## PbCd4S3Te2 in I4/mmm
MS-PBEl results
calculated bandgap energy: 0.00 eV

## La6LuGaO in F-43m
HSE06 hybrid DFT results
calculated bandgap energy: 0.00 eV

## ZrGeTe4 in Cmc21, at 1.5 GPa
r2SCAN+rVV10 results
calculated bandgap energy: 0.36 eV
observed: ZrGeTe4 (Cmc21) at ambient pressure: band gap = 0.5 eV (photoresponse onset)

## BePbPSb in Cc
HSE06 hybrid DFT results
calculated bandgap energy: 0.00 eV

## Hf3Fe4Al in R-3m
DFT-LDA results
calculated bandgap energy: 0.00 eV

## BaMoS3 in Pm-3m
HSE06 hybrid DFT results
calculated bandgap energy: 0.00 eV

## ZrTeSe4 in C2/m, +3% biaxial strain parallel to (100), zero out-of-plane strain
GW (G0W0@r2SCAN) results
calculated bandgap energy: 1.00 eV

## VTiNbS6 in Cm, under uniaxial strain of -1.5% in the [010] direction
r2SCAN+D3(BJ) results
calculated bandgap energy: 0.00 eV

## InYAl2N4 in P3m1, +3% biaxial strain parallel to (0001), zero out-of-plane strain
GW (G0W0@PBEsol) results
calculated bandgap energy: 2.02 eV

## AgZn5 in Cmmm
PBEsol+D3(BJ) results
calculated bandgap energy: 0.00 eV

## Fe2InSi in P4/mmm, no spin
HISS results
calculated bandgap energy: 0.00 eV

## CdSn2O2I2 in C2/m
HSE06 hybrid DFT results
calculated bandgap energy: 2.33 eV

## ZrNi4Sb in F-43m, biaxially strained by +1.2% in the (001) plane
HSE06 hybrid DFT results
calculated bandgap energy: 0.00 eV

## EuLiP in P63/mmc
HSE06 hybrid DFT results
calculated bandgap energy: 0.00 eV

## LaOs2Ge2 in I4/mmm, lattice parameters set to PuOs2Ge2 values
MGGAC results
calculated bandgap energy: 0.00 eV

## SrCa3Ag4 in P3m1
HISS results
calculated bandgap energy: 0.00 eV

## Sc3GaAl2N6 in Cm, under uniaxial strain of +0.8% in the [001] direction
BLYP results
calculated bandgap energy: 2.40 eV

## Ta3W6Mo2 in C2/m
r2SCAN+rVV10 results
calculated bandgap energy: 0.00 eV

## Y4IrO3 in Cmmm
DFT (PBEsol) results
calculated bandgap energy: 0.00 eV

## TaNbV2C3 in R3m
r2SCAN+SOC results
calculated bandgap energy: 0.00 eV

## SbGaF6 in R-3
GW (G0W0@r2SCAN) results
calculated bandgap energy: 6.48 eV

## AuAg in P21/m
HISS results
calculated bandgap energy: 0.00 eV

## Mo3WSe8 in P-6m2
r2SCAN+D3(BJ) results
calculated bandgap energy: 1.03 eV

## Co2Pt3Pd2 in C2/m, ferromagnetically ordered
TM results
calculated bandgap energy: 0.00 eV